{"compound": "zinc platinum oxide (ZnPtO3)", "space_group": "#161", "method": "r²SCAN", "formation enthalpy [eV atom⁻¹]": -0.99}
{"compound": "Mg2AsI6Br", "space_group": "#12", "method": "r2SCAN with independent particles and HSE06's gap, at long wavelengths", "independent-particle birefringence Δn in the long-wavelength limit": 0.154, "index of refraction n(λ → ∞) at the independent-particle level": 2.20}
{"compound": "Cd4Sb4AsP3", "space_group": "#5", "system": "temperature: 600, bands: hse06, carriers: electrons, doping: 19", "method": "strained cells' levels (r2SCAN, without spin-orbit coupling)", "deformation potential Ξ of the conduction band [eV]": 1.0}
{"compound": "magnesium chromium sulfide (Mg4CrS5)", "space_group": "#9", "method": "HSE06", "theoretical E_g^dir [eV]": 1.99}
{"compound": "Y3GeSe2", "space_group": "#71", "method": "r²SCAN", "resistivity ρ at 300 K [μΩ·cm]": 20.1}
{"compound": "lutetium oxyhydride (LuHO)", "space_group": "#14", "method": "Boltzmann equation in r2SCAN", "Wigner coherence term as a fraction of the total lattice thermal conductivity at 300 K (r2SCAN, Boltzmann transport) [%]": 1.00, "ratio of largest to smallest principal lattice thermal conductivity at 300 K from the phonon Boltzmann equation at the r²SCAN level": 2.03, "smallest eigenvalue of the κ_L tensor at 300 K (r2SCAN-BTE) [W m-1 K-1]": 14.64, "average relative linewidth ⟨Γ/ω⟩ at 300 K from the r2SCAN phonon Boltzmann equation [%]": 1.00, "average κ_L at 300 K (BTE, r2SCAN) [W m-1 K-1]": 23.55, "average lattice thermal conductivity at 300 K for a grain size of 20 nm (r2SCAN) [W m-1 K-1]": 6.1}
{"compound": "mercury cadmium zinc sulfide (Hg2CdZnS4)", "space_group": "#31", "method": "r2SCAN+rVV10", "total magnetic moment per atom [μB per atom]": 0.00}
{"compound": "lithium nickel oxide (LiNi3O6)", "space_group": "#12", "system": "temperature: 300", "method": "Boltzmann equation in PET-OMat, on a structure that the potential relaxed and DFT didn't", "orientationally averaged κ_ph at T = 300 K from the BTE with MLIP force constants [W m-1 K-1]": 7.59, "lattice thermal conductivity along the most conductive direction at 300 K from the Boltzmann transport equation with a machine-learned potential [W m-1 K-1]": 11.03, "smallest eigenvalue of κ_lat (ML potential, phonon BTE, T = 300 K) [W m-1 K-1]": 1.08, "highest-to-lowest directional ratio of lattice thermal conductivity κ_l at 300 K obtained by solving the BTE with a machine learning potential (MLP)": 10.22, "average isotopically pure lattice thermal conductivity at 300 K (BTE, machine-learning potential) [W m-1 K-1]": 7.76, "average phonon linewidth as a percentage of frequency at 300 K from a BTE calculation with a machine learning potential (MLP) [%]": 6.12}
{"compound": "Ti2B2N", "space_group": "R-3m", "method": "r²SCAN", "shear modulus [GPa]": 214, "E-modulus [GPa]": 508}
{"compound": "tin(IV) pyrophosphate (SnP2O7)", "space_group": "#176", "method": "HSE06", "volume per atom [Å^3/atom]": 14.1, "measured": "SnP2O7 (Pa-3): volume 14.04 Å³/atom (diffraction)"}
{"compound": "HfCu", "space_group": "P4/nmm", "system": "(110) surface", "method": "r2SCAN+D4", "workfunction [eV]": 4.29}
{"compound": "niobium vanadium lead telluride (Nb2VPb5Te2)", "space_group": "#123", "method": "r2SCAN+rVV10", "volume per atom [Å^3/atom]": 25.9}